Calculated properties

Formula; Space group; Case; Functional; Remark; Calculated bandgap energy [eV]; measured
ScPSe; P4/nmm, #129; -; HSE06; -; 0.00; -
LiSiBO4; I-4, #82; -; r2SCAN; -; 7.40; -
Bi2MgGeO6; R3, #146; -; DD-r2SCANH with spin-orbit coupling; -; 4.35; -
TiRe4OsN2; P3m1, #156; -; PBEsol; -; 0.00; -
DyLuS3; Pnma, #62; -; HSE06; 4f levels left out; 1.42; -
Sb3TeI7; P3m1; -; r2SCAN+D4; -; 1.70; -
CsAs4O6I; P6/mmm, #191; -; HSE06; -; 3.60; -
Sc2Ir3Ga; P63/mmc, #194; -; r2SCAN; -; 0.00; -
FeB-type ZrGe; -; -; r2SCAN; -; 0.00; band gap 0 eV (metallic, no gap)
PbCuBr3; Cmcm; -; r2SCAN+rVV10; -; 1.64; -
Sc2O2Se; P-3m1; -; HSE06; -; 2.11; -
zinc-blende BeS; F-43m; -; r2SCAN+rVV10; -; 3.52; band gap 5.5 eV
Li2TiTeO6; P-31c, #163; -; HSE06; -; 4.20; Li2TiTeO6 (Pnn2): band gap 3.67 eV
LaNi2P2; I4/mmm, #139; -; r2SCAN; -; 0.00; band gap 0 eV (a metal, no gap)
C54 TiSi2; Fddd, #70; -; r2SCAN; -; 0.00; band gap 0 eV (a metal, no gap)
Sn2OSe; Pnma, #62; -; HSE06; -; 1.31; -
Lu3AcIr4; P4/mmm, #123; -; r2SCAN; -; 0.00; -
La2O2Te; I4/mmm, #139; -; HSE06; -; 2.82; -
KCl3; Pbca, #61; -; DD-r2SCANH; -; 5.53; -
PdPb2; I4/mcm, #140; -; r2SCAN; -; 0.00; band gap 0 eV (a metal, no gap)
CsNa2BaH5; C2, #5; -; HSE06; -; 4.11; -
Sc2CF2; P-3m1, #164; -; GW (G0W0@r2SCAN); -; 2.15; -
BaSbO2Cl; Cmcm, #63; -; HSE06; -; 3.98; -
KLuS2; R-3m; -; HSE06; -; 3.28; optical gap 4.03 eV (at room temperature, by photoluminescence excitation, on Eu-doped single-crystalline platelets)
alpha-NaAlH4; -; -; HSE06; -; 5.80; -
Ba3CaNd8Pd4O20; Aea2, #41; no spin; r2SCAN; 4f levels left out; 2.68; -
PbAs2O6; P63/mcm, #193; -; DD-r2SCANH with spin-orbit coupling; -; 4.75; -
2H-MoS2; P63/mmc; -; r2SCAN+rVV10; -; 1.01; -
WMoO6; P-1; -; HSE06; -; 2.89; -
Ti3N2; I4/mmm, #139; -; r2SCAN; -; 0.00; -
Cs2CuHS2; C2/m, #12; -; r2SCAN+rVV10; -; 1.73; -
CaYOF3; P4/nmm, #129; -; DD-RSH-CAM with spin-orbit coupling; -; 8.78; -